Computed values

Task: estimate the PBEsol result for trigonal NbAlC2 in P3m1 (remark: without LO-TO splitting).
Answer: highest-frequency Γ mode without LO–TO splitting 675 1/cm

Q: What does PBEsol give for tetragonal Li2CP2 in I4/mmm?
A: The wavenumber of the lowest-lying optical phonon at the Brillouin zone centre (negative if imaginary) is 82.11 1/cm.

Q: What does LDA give for cubic Pd2Si in Fm-3m?
A: The average DOS within approximately ±0.2 eV of the Fermi level is 0.568 states/eV per atom and the average v_F is 5.644 10⁵ m/s.

Q: What does LDA (VWN) give for cooperite (PtS) ([001] axis strained uniaxially by -1.5%)?
A: The calculated bandgap energy is 0.5 eV.
As measured, unstrained PtS (P42/mmc) has an optical gap of 0.8 eV (300 K, direct).

Q: What does LDA (VWN) give for diamond-cubic Ge in Fd-3m?
A: The average DOS within approximately ±0.2 eV of the Fermi level is 0.025 states/eV per atom.

Q: What does r2SCAN give for 2H-Ag (relaxed from hcp)?
A: The electron-phonon resistivity at 300 K is 2 μΩ·cm.
In the lab, Ag (fcc, Fm-3m) shows a resistivity of 1.6 μΩ cm (293 K).

Task: estimate the PBEsol result for B11 ZrAg in P4/nmm (at 3 GPa).
Answer: ρλ perpendicular to the c-axis 11.46 10⁻¹⁶ Ω m² and c-axis resistivity scaling figure of merit (ρ_0λ) 15.27 10⁻¹⁶ Ω m²

Task: estimate the PBEsol result for zinc-blende AlAs in F-43m (pressurized to 4 GPa).
Answer: a 5.580 Å, volumetric mass density 3.895 g/cm^3, nearest-neighbor distance averaged over all atoms 2.416 Å, distance from aluminum to the closest atom in its first coordination shell 2.416 Å, distance from Al to its farthest first-shell neighbor 2.416 Å and change in cell volume -4.870 %
When AlAs (zincblende, F-43m) at ambient pressure is measured, a = 5.66 Å (291 K) and the density is 3.76 g/cm³ (calculated from lattice parameter).

Q: What does PBEsol give for dolomite (MgCaC2O6) (pressurized to 9 GPa) (remark: doubtful)?
A: The hole effective mass m_h* harmonically averaged over directions is 3.861 m_0.

Q: What does PBEsol give for HfScN2 in P4/mmm?
A: The bulk modulus K is 257 GPa.

Task: estimate the PBEsol result for B1 CaS (remark: without LO-TO splitting).
Answer: highest-frequency Γ mode without LO–TO splitting 231 1/cm
In the lab, it shows a highest zone-centre phonon of 229 cm⁻¹ (single crystal, infrared reflection).

Q: What does AM05 give for B3N2P in I-4m2?
A: The calculated E_g^dir is 1.455 eV.

Task: estimate the LDA result for SiSn in P-6m2.
Answer: V/N 26 A^3/atom

Task: estimate the LDA result for cubic SnPdMgAg in F-43m.
Answer: formation energy per atom -0.4 eV/atom

Q: What does PBEsol give for HfZrTi2N4 in P4/mmm?
A: The bulk modulus K is 281 GPa.

Task: estimate the PBEsol result for T2-Al2MgC2 ([11-20] axis strained uniaxially by +2%).
Answer: bulk modulus K 132 GPa

Q: What does PBEsol give for rhombohedral BiNaS2 in R-3m?
A: The volumetric mass density is 5.238 g/cm^3, the nearest-neighbor distance averaged over all atoms is 2.842 Å, the a is 4.015 Å, the length of lattice vector c is 20.17 Å and the average Na-site bond length (6 nearest neighbors) is 2.907 Å.

Q: What does PBEsol+SOC give for NaAu2Sb in Fm-3m?
A: The average DOS within approximately ±0.2 eV of the Fermi level is 0.332 states/eV per atom and the average v_F is 7.158 10⁵ m/s.

Q: What does GW (G₀W₀@PBEsol) give for antifluorite Na2Se in Fm-3m (pressurized to 1 GPa)?
A: The calculated bandgap energy is 3.8 eV.

Q: What does r2SCAN give for Nb2ZrCN2 in P3m1?
A: The average DOS within approximately ±0.2 eV of the Fermi level is 0.425 states/eV per atom, the ħω_p (directional average) is 7.197 eV, the ω_p (basal plane) is 7.265 eV, the Drude ħω_p (c-axis component) is 7.059 eV, the ρ_0λ averaged over transport directions is 7.360 10⁻¹⁶ Ω m² and the ρλ perpendicular to the c-axis is 7.114 10⁻¹⁶ Ω m².

Task: estimate the LDA result for zinc-blende GaSb in F-43m (pressurized to 3 GPa).
Answer: hole effective mass m_h* harmonically averaged over directions 0.066 m_0
As measured, GaSb (F-43m) at ambient pressure has a hole mass of 0.28 mₑ (of the heavy holes).

Q: What does PBEsol give for sinoite (Si2N2O) (pressurized to 12 GPa)?
A: The m_e* is 0.46 m_0.

Q: What does PBEsol give for tetragonal Co2AgTa in P4/mmm (remark: without LO-TO splitting)?
A: The highest-frequency Γ mode without LO–TO splitting is 264 1/cm.

Task: estimate the PBEsol result for B1 SrTe (pressurized to 2 GPa).
Answer: V/N 34 A^3/atom